First-principles data

formula  space group  case  method  remark  result  experimental value
fcc Ti  -  uniaxial [110] strain of +1.6%  PBE  -  volume 17.4 Å³/atom  unstrained Ti (P63/mmc): volume 17.64 Å³/atom (diffraction)
wurtzite AlAs  -  lattice fixed to that of GaAs  PBE  doubtful  mean electron mass 0.32 m_e  unstrained AlAs (F-43m): electron mass 0.71 m_e (low temperature)
CdZnSSe  P3m1  at 2 GPa  MACE-MPA-0+D3(BJ) (machine-learned potential)  -  lowest optical phonon at the zone centre (negative if imaginary) 39.88 cm⁻¹  -
Ir2TlGe2  P-3m1  lattice fixed to that of Ir2TlSi2  optB86b-vdW  -  density of states at the Fermi level 0.236 states/eV per atom  -
ordered Al2Mg0.5Zn0.5O4  F-43m  (111) biaxial strain, ε = -2%  LDA  -  calculated smallest direct gap 4.313 eV  -
Sc2Y2Al3N7  Cm  -  LAK  -  calculated band gap 1.62 eV  -
TlRbAu2O4  Amm2  -  LDA  doubtful: it relaxed to a cell whose proportions differ from the given one's by over 8%  volume 18.1 Å³/atom  -
CdHgSSe  P3m1  -  B3LYP  -  calculated smallest direct gap 0.998 eV  -
AgBiO2  Pmc21  +2% biaxial strain in the (001) plane  PBE  -  longest distance from Ag to its first shell of neighbours 2.622 Å  -
Ga2AlAs3  Imm2  uniaxial [010] strain of +0.8%  PBEsol+D3(BJ)  -  energy relative to the unstrained cell 0.482 meV/atom; uniaxial stress, positive in tension 0.881 GPa  -
ordered PdGe0.25Si0.75  R3  -  SevenNet-l3i5 (machine-learned potential)  -  shear modulus (Hill average) 13.40 GPa; Young's modulus (Hill average) 39.18 GPa; elastic constant C11 206.9 GPa; elastic constant C12 167.1 GPa; elastic constant C13 156.2 GPa; elastic constant C33 181.2 GPa  -
CrBr2  C2/m  -  r²SCAN+rVV10  not the ground state  largest spin moment on one atom 3.553 μB  -
GeO2  C2/c  (001) biaxial strain, ε = +0.8%  PBE  -  lattice constant a 9.315 Å; lattice constant b 5.105 Å; lattice constant c 9.237 Å; density 3.448 g/cm³; mean distance to the nearest neighbour 1.752 Å; shortest distance from Ge to its first shell of neighbours 1.736 Å  unstrained GeO2 (phase not stated): density 4.228 g/cm³ (given as specific gravity)
MnFe2CoNi8  Pmm2  -  PBEsol  -  net moment 1.31 μB/atom  -
LuIn3  Pm-3m  lattice fixed to that of LaIn3  PBE  -  shear modulus (Hill average) 12.66 GPa; Young's modulus (Hill average) 33.21 GPa; elastic constant C11 46.62 GPa; elastic constant C12 20.88 GPa; elastic constant C44 12.52 GPa; Poisson's ratio (Hill average) 0.312  -
Cs2HgS  Fm-3m  -  r2SCAN  -  volume 37.8 Å³/atom  -
GaBNP  P-6m2  -  optB86b-vdW  -  mean electron mass 0.24 m_e  -
YPtMg  P-62m  -  PET-OMat-S (machine-learned potential)  -  lowest optical phonon at the zone centre (negative if imaginary) 73.85 cm⁻¹  -
NbAl  P4/mmm  -  MACE-MPA-0 (machine-learned potential)  -  shear modulus (Hill average) 44.89 GPa; Young's modulus (Hill average) 124.9 GPa; elastic constant C11 329.2 GPa; elastic constant C12 110.3 GPa; elastic constant C13 151.0 GPa; elastic constant C33 242.8 GPa  -
alpha-WO3  P4/ncc  -  PET-OMat-S (machine-learned potential)  doubtful  energy relative to the P21/c structure -0.50 meV/atom  -
Co4B3  C2/c  under 5 GPa pressure  r2SCAN  -  net moment 0.48 μB/atom  -
In6P5Sb  Cm  +0.5% uniaxial strain along [100]  GFN1-xTB (tight binding)  -  volume 27.7 Å³/atom  -
ordered Na0.5Li0.5BiO3  R3  -  MACE-MPA-0 (machine-learned potential)  -  shear modulus (Hill average) 20.83 GPa; Young's modulus (Hill average) 54.06 GPa; elastic constant C11 146.5 GPa; elastic constant C12 67.65 GPa; elastic constant C13 12.46 GPa; elastic constant C33 36.78 GPa  -
TiS2  P-3m1  (0001) biaxial strain, ε = +3%  LDA  without LO-TO splitting  top optical phonon 366 cm-1  -